1. CuGaW$_2$O$_6$ (space group R3), +1.6% biaxial strain in the (0001) plane: r²SCAN average volume per atom 11 Å^3/atom
2. MgCd$_2$Sn (space group P4/mmm): GGA-PBEsol average volume per atom 22 Å^3/atom
3. Hf$_4$RhIn (space group P4/mmm): r²SCAN resistivity ρ at 300 K 33 μΩ-cm
4. BaSrHf2O6 (space group R3): MS0 ΔE$_f$ -3.5 eV/atom
5. rocksalt InTe, -2% uniaxial strain along [111]: GGA-PBEsol average volume per atom 29 Å^3/atom; vs measured: unstrained InTe (Fm-3m): volume = 29.22 Å³/atom (diffraction)
6. Li$_2$TaBiO$_6$ (space group R3), +1.5% biaxial strain in the (0001) plane: r²SCAN unit cell dimension a 5.290 angstrom, lattice parameter c 13.87 angstrom, density 7.406 g/cc, mean nearest-neighbour distance 1.991 angstrom, distance from tantalum to the closest atom in its first coordination shell 1.945 angstrom, longest Ta bond length in the first coordination shell 2.039 angstrom
7. CaLi$_2$Zn$_2$ (space group I4/mmm), on the lattice of CaCu2Zn2: GGA-PBEsol (remark: without LO-TO splitting) ω$_{max}$(Γ) 452 cm-1
8. In4PSb3 (space group R3m), -1.5% biaxial strain in the (0001) plane: HSE density of states within about 0.2 eV of the Fermi energy 0.027 states/eV per atom, strain energy per atom 4.754 meV per atom, mean in-plane stress (negative in compression) -1.585 GPa
9. CsLiPdF$_6$ (space group P312): r²SCAN minimum optical phonon frequency ω$_{min}$ at the Γ point (imaginary modes negative) 48.16 cm-1, ε$_∞$ (isotropic average) 2.298, orientationally averaged refractive index in the long-wavelength limit 1.516, extraordinary minus ordinary refractive index -0.022
10. BeLi$_2$SiTe$_4$ (space group I-4): LAK computed minimum direct band gap 2.462 eV
11. antifluorite Mg$_2$Si: GGA-PBEsol (remark: without LO-TO splitting) ω$_{max}$(Γ) 281 cm-1; vs measured: highest zone-centre phonon = 267 cm⁻¹ (at 300 K)
12. LaMoN3 (space group Pmc21), -1.6% uniaxial strain along [010]: r2SCAN+SOC average volume per atom 13 Å^3/atom